{"compound": "SrCuOS", "space_group": "Pm, no. 6", "system": "uniaxially strained by -3% along [100]", "method": "MACE-MPA-0 (machine-learned potential)", "energy relative to the unstrained structure [meV/atom]": 2.815, "uniaxial normal stress (compression negative) [GPa]": -1.585}
{"compound": "SrMgTi2O6", "space_group": "I4mm, no. 107", "method": "PBE", "remark": "doubtful", "hole eff. mass (directional harmonic avg.) [m_0]": 1.476}
{"compound": "TiV2", "space_group": "Fd-3m, no. 227", "system": "uniaxially strained by +0.75% along [111]", "method": "r²SCAN", "unit-cell parameter a [Å]": 7.091, "mass per unit volume [g/cm3]": 5.580, "average nearest-neighbor distance ⟨dNN⟩ [Å]": 2.644, "d_min(Ti–first shell) [Å]": 2.929, "distance from titanium to the furthest atom in its first coordination sphere [Å]": 3.101, "strain averaged over the two transverse directions [%]": -0.422}
{"compound": "ordered In0.5Ga0.25Al0.25Sb", "space_group": "P3m1, no. 156", "method": "PBE+D3(BJ)", "remark": "doubtful: it includes the strain energy of another functional's geometry", "formation enthalpy [eV/atom]": 0.0}
{"compound": "Cs4CaNi3F12", "space_group": "R-3m, no. 166", "method": "PBE+U", "net spin moment [μ_B/atom]": 0.3}
{"compound": "PbGe4", "space_group": "I-4m2, no. 119", "system": "+2.4% (001) biaxial strain", "method": "PBEsol", "remark": "doubtful", "electronic DOS in a window of about ±0.2 eV centered on the Fermi energy [states/eV per atom]": 0.136}
{"compound": "Zn2NI", "system": "2D slab", "method": "PBE0@PBE", "calculated bandgap [eV]": 2.4}
{"compound": "ordered Hf0.5Zr0.5O2", "space_group": "P-4m2, no. 115", "system": "+1.2% (001) biaxial strain", "method": "PBEsol", "lowest q = 0 optical phonon frequency ν_opt (minus sign if imaginary) [cm-1]": 65.69, "average high-frequency dielectric constant": 5.381}
{"compound": "KBe2BO3F2", "space_group": "R-3c", "system": "+1.2% uniaxial strain along [0001]", "expt.": "unstrained KBe2BO3F2 (R32): optical gap = 8.45 eV (UV absorption edge)", "method": "LDA", "calculated bandgap [eV]": 5.8}
{"compound": "ordered GaAs0.75Sb0.25", "space_group": "R3m, no. 160", "system": "-2.4% (0001) biaxial strain", "method": "LDA", "cell volume per atom [Å³/atom]": 23}
{"compound": "MnFeCo2", "space_group": "P4mm, no. 99", "system": "uniaxially strained by -0.5% along [100]", "method": "PET-OMat-S (machine-learned potential)", "energy relative to the unstrained structure [meV/atom]": 0.137, "uniaxial normal stress (compression negative) [GPa]": -1.063}
{"compound": "Mg2SnGeN4", "space_group": "Pc", "system": "-1% uniaxial strain along [001]", "method": "PET-MAD-S 1.6 (machine-learned potential)", "energy relative to the unstrained structure [meV/atom]": 0.831, "uniaxial normal stress (compression negative) [GPa]": -1.994}
{"compound": "rhombohedral potassium niobium oxide", "system": "uniaxially strained by -1.6% along [11-20]", "method": "r²SCAN", "calculated bandgap [eV]": 2.5}
{"compound": "ordered In0.5Ga0.5P", "space_group": "P3m1, no. 156", "system": "strained +5.4% in shear between [1-100] and [11-20]", "method": "RPBE", "lowest q = 0 optical phonon frequency ν_opt (minus sign if imaginary) [cm-1]": 62.33}
{"compound": "Zr3Ge3N8", "space_group": "R3, no. 146", "system": "+2% (0001) biaxial strain", "method": "GLLB-SC", "hole eff. mass (directional harmonic avg.) [m_0]": 2.784}
{"compound": "Hf2VN3", "space_group": "P21/m, no. 11", "system": "without spin polarization", "method": "LDA", "remark": "doubtful: it includes the strain energy of another functional's geometry", "energy relative to the solution obtained from ferromagnetic initial spins [meV per V atom]": -48.77}
{"compound": "Ag3Ga", "space_group": "Pm-3m, no. 221", "method": "LDA", "electronic DOS in a window of about ±0.2 eV centered on the Fermi energy [states/eV per atom]": 0.300, "mean magnitude of the group velocity on the Fermi surface [10⁵ m/s]": 11.63}
{"compound": "BaSr2MgSn2O8", "space_group": "P-3m1, no. 164", "method": "SevenNet-0+D3(BJ) (machine-learned potential)", "remark": "without LO-TO splitting", "maximum zone-center phonon frequency (no LO-TO splitting) [cm-1]": 744}
{"compound": "ordered GaTe0.5Se0.5", "space_group": "P-6m2, no. 187", "system": "ordered, space group P-6m2, 5% unlike pairs", "method": "vdW-DF-C09", "CBM effective mass [m_0]": 0.08}
{"compound": "W3Ge2Si4", "space_group": "C2/m, no. 12", "system": "strained +1.5% in shear between [001] and [010]", "method": "PBEsol", "average nearest-neighbor distance ⟨dNN⟩ [Å]": 2.597, "d_min(Si–first shell) [Å]": 2.582, "distance from silicon to the furthest atom in its first coordination sphere [Å]": 2.686}
{"compound": "PbGe5C2", "space_group": "P3m1", "system": "at 8 GPa", "method": "GFN1-xTB (tight binding)", "cell volume per atom [Å³/atom]": 17}
{"compound": "SnCSi2O8", "space_group": "P3m1, no. 156", "method": "PBEsol", "unit-cell parameter a [Å]": 5.279, "unit-cell edge length c [Å]": 8.689, "mass per unit volume [g/cm3]": 2.493, "average nearest-neighbor distance ⟨dNN⟩ [Å]": 1.533}
{"compound": "CoNiSi4", "space_group": "C2/m", "system": "+1.5% uniaxial strain along [001]", "method": "PBEsol", "electronic DOS in a window of about ±0.4 eV centered on the Fermi energy [states/eV per atom]": 0.201}
{"compound": "ZrW3Si8", "space_group": "Amm2, no. 38", "system": "lattice parameters set to ZrTi3Si8 values", "method": "r²SCAN", "electronic DOS in a window of about ±0.4 eV centered on the Fermi energy [states/eV per atom]": 0.425}